DFT results

r²SCAN and r²SCAN+rVV10 predicts that Cd<sub>4</sub>SeS<sub>3</sub> (R3m) (remark: signs depend on the cell's orientation) has a Pockels tensor component r<sub>33</sub> (electronic part) of -2.73 pm/V, a Pockels tensor component r<sub>22</sub> (electronic part) of -1.79 pm/V, a Pockels tensor component r<sub>13</sub> (electronic part) of 1.09 pm/V and a Pockels tensor component r<sub>51</sub> (electronic part) of 1.10 pm/V.
r²SCAN predicts that Ba<sub>2</sub>WMoO<sub>8</sub> (I-4) (remark: signs depend on the cell's orientation) has a piezo coefficient d14 of 0.5 pC/N, a piezo coefficient d15 of -0.2 pC/N, a piezo coefficient d31 of 0.1 pC/N and a piezo coefficient d36 of -0.1 pC/N.
r²SCAN + SOC gives electrons in ZnGa4As4S (R3m) a 600 K Seebeck coefficient when doped to 1e+18 carriers per cubic centimeter of -279 μV/K, a 600 K Seebeck coefficient when doped to 1e+19 carriers per cubic centimeter of -140 μV/K and a 600 K Seebeck coefficient when doped to 1e+20 carriers per cubic centimeter of -109 μV/K.
HSE06 + SOC predicts that p-type transport in Rb<sub>2</sub>KScF<sub>6</sub> (I4/m) (remark: The holes are so heavy that they may hop rather than move in bands, which the calculation assumes) has a 900 K Seebeck coefficient when doped to 1e+18 carriers per cubic centimeter of 947 μV/K, a 900 K Seebeck coefficient when doped to 1e+19 carriers per cubic centimeter of 749 μV/K, a 900 K Seebeck coefficient when doped to 1e+20 carriers per cubic centimeter of 550 μV/K and a 900 K Seebeck coefficient when doped to 1e+21 carriers per cubic centimeter of 352 μV/K.
r²SCAN gives Cu<sub>2</sub>GaAlS<sub>4</sub> (I-4) an α<sub>V</sub>/3 at 300 K of 8.9 ppm/K, a mean coefficient of linear thermal expansion from 300 to 1000 K of 9.9 ppm/K, a fully quasi-harmonic thermal expansion coefficient at 300 K of 9.2 ppm/K, a Grüneisen parameter γ at 300 K of 1.15, an isochoric temperature derivative of pressure at 300 K of 2.3 MPa/K and a zero-point volume expansion of 0.60 % of volume.
HSE06 + SOC predicts that electrons in PbZrS3 (Pnma) has a 900 K Seebeck coefficient when doped to 1e+18 carriers per cubic centimeter of -724 μV/K, a 900 K Seebeck coefficient when doped to 1e+19 carriers per cubic centimeter of -526 μV/K, a 900 K Seebeck coefficient when doped to 1e+20 carriers per cubic centimeter of -328 μV/K and a 900 K Seebeck coefficient when doped to 1e+21 carriers per cubic centimeter of -133 μV/K.
HSE06 + SOC gives electrons in Zn2GaAsO6 (C2/c) a maximum power factor divided by relaxation time at 300 K of 2.2 ×10¹⁰ W/(m K² s), a maximum power factor divided by relaxation time at 600 K of 6.0 ×10¹⁰ W/(m K² s) and a maximum power factor divided by relaxation time at 900 K of 11 ×10¹⁰ W/(m K² s).
r²SCAN+U predicts that ZnNi2O4 (I41/a) (at 300 K) has a lattice thermal conductivity along the a axis within a single 100 nm grain of 10 W m⁻¹ K⁻¹, a single-grain lattice thermal conductivity κ<sub>l</sub> (b axis, 100 nm grain) of 10 W m⁻¹ K⁻¹ and a phonon thermal conductivity in the c direction inside one 100 nm grain of 11 W m⁻¹ K⁻¹.
r²SCAN+rVV10 gives BaIn<sub>2</sub>P<sub>2</sub> (P6<sub>3</sub>/mmc) (at T = 300 K) a κ<sub>L</sub>,a of 8.6 W m⁻¹ K⁻¹, a phonon thermal conductivity along b of 8.6 W m⁻¹ K⁻¹ and a lattice thermal conductivity κ<sub>l</sub> in the c direction of 5.2 W m⁻¹ K⁻¹.
r²SCAN predicts that Ta3N5 (Cmcm) (remark: without LO-TO splitting) has an ω<sub>max</sub>(Γ) of 898 cm⁻¹. Measurements on Ta3N5 (orthorhombic Ta3N5, Cmcm) find a highest zone-centre phonon of 910 cm⁻¹ (film, 300 K, Raman spectroscopy).
r²SCAN + SOC gives BaMg<sub>2</sub>Bi<sub>2</sub> (P-3m1) (remark: The undoped crystal's own electrons and holes change the coefficient by 10 μV/K or more up to 10¹⁸ per cm³ at 600 K and up to 10¹⁹ at 900 K, and the second set's often at heavier doping and lower temperature too. Those values hang on the gap, and on giving electrons and holes the same relaxation time. r2SCAN usually makes a gap too narrow. HSE06 gives these bands a gap of 0.50 eV) a ratio of a-axis electrical conductivity to relaxation time at 300 K without doping of 0.00016 ×10¹⁸ per Ω m s, a ratio of a-axis electrical conductivity to relaxation time at 600 K without doping of 0.061 ×10¹⁸ per Ω m s, a ratio of a-axis electrical conductivity to relaxation time at 900 K without doping of 0.58 ×10¹⁸ per Ω m s, an intrinsic electrical conductivity in the c direction divided by the relaxation time at 300 K of 5.8e-05 ×10¹⁸ per Ω m s, an intrinsic electrical conductivity in the c direction divided by the relaxation time at 600 K of 0.027 ×10¹⁸ per Ω m s and an intrinsic electrical conductivity in the c direction divided by the relaxation time at 900 K of 0.27 ×10¹⁸ per Ω m s.
HSE06 + SOC predicts that free carriers (electrons) in Bi<sub>2</sub>Se<sub>2</sub>S (R-3m) has a 300 K Seebeck coefficient when doped to 1e+18 carriers per cubic centimeter of -204 μV/K, a 300 K Seebeck coefficient when doped to 1e+19 carriers per cubic centimeter of -85 μV/K and a 300 K Seebeck coefficient when doped to 1e+20 carriers per cubic centimeter of -39 μV/K.
r²SCAN gives AgB<sub>4</sub>O<sub>6</sub>F (C2) a minimum boron–oxygen bond distance d<sub>min</sub> of 1.34 Å, a minimum boron–fluorine bond distance d<sub>min</sub> of 1.41 Å and a minimum silver–oxygen bond distance d<sub>min</sub> of 2.46 Å.
r²SCAN+U gives KCoPO<sub>4</sub>·H<sub>2</sub>O (Pc) an average volume per atom of 11.0 Å³ per atom.
r²SCAN+rVV10 predicts that Ba<sub>2</sub>SrB<sub>2</sub>S<sub>6</sub> (C2/m) has a phonon free energy F<sub>ph</sub>(50 K) of 48 meV/atom, a phonon free energy F<sub>ph</sub>(100 K) of 44 meV/atom, a phonon free energy F<sub>ph</sub>(200 K) of 25 meV/atom, a phonon free energy F<sub>ph</sub>(298 K) of -3 meV/atom, a phonon free energy F<sub>ph</sub>(600 K) of -128 meV/atom and a phonon free energy F<sub>ph</sub>(1000 K) of -351 meV/atom.
HSE06 + SOC gives free carriers (electrons) in CuZnGaSe<sub>3</sub> (Cm) a maximum power factor divided by relaxation time at 300 K of 1.4 ×10¹⁰ W/(m K² s), a maximum power factor divided by relaxation time at 600 K of 6.3 ×10¹⁰ W/(m K² s) and a maximum power factor divided by relaxation time at 900 K of 16 ×10¹⁰ W/(m K² s).